Computed values

AlAsO4 (P-1) by r²SCAN => electronic dielectric permittivity ε_el (r2SCAN meta-GGA) 2.99
InNbMoO7 (P21/m) by r²SCAN => electronic dielectric permittivity ε_el (r2SCAN meta-GGA) 5.04
CaO (P63/mmc) by r²SCAN => electronic dielectric permittivity ε_el (r2SCAN meta-GGA) 3.56; vs experiment: CaO (Fm-3m): electronic permittivity 3.28 (square of refractive index)
KCuHfS3 (Cmcm) by r²SCAN => electronic dielectric permittivity ε_el (r2SCAN meta-GGA) 6.65
LiGaO2 (Pnma) by r²SCAN => electronic dielectric permittivity ε_el (r2SCAN meta-GGA) 3.62; vs experiment: LiGaO2 (Pna21): electronic permittivity 3.02 (along c, by spectroscopic ellipsometry)
MgGa2GeN4 (P-42m) by r²SCAN => electronic dielectric permittivity ε_el (r2SCAN meta-GGA) 5.24
Lu2Hf2O7 (C2/m) by r²SCAN => electronic dielectric permittivity ε_el (r2SCAN meta-GGA) 3.49
Dy2MgHfO6 (P21/c) by r²SCAN => electronic dielectric permittivity ε_el (r2SCAN meta-GGA) 4.05